First-principles data

D022 niobium trialuminide (space group I4/mmm, #139) | AM05 | formation energy per atom: -0.43 eV/atom
β-sodium ferrite | r2SCAN+D4 | formation energy per atom: -1.82 eV/atom [expt.: formation enthalpy = -698.3 kJ/mol (orthorhombic, 298 K)]
CsCl-type ruthenium monoaluminide | BEEF-vdW | formation energy per atom: -0.67 eV/atom [expt.: formation enthalpy = -124 kJ/mol (give or take 0.017, by direct synthesis calorimetry)]
orthorhombic Pb3(B3O7)(NO3) (space group Pnma, #62) | BLYP (remark: it relaxed far from the starting structure) | formation energy per atom: -1.67 eV/atom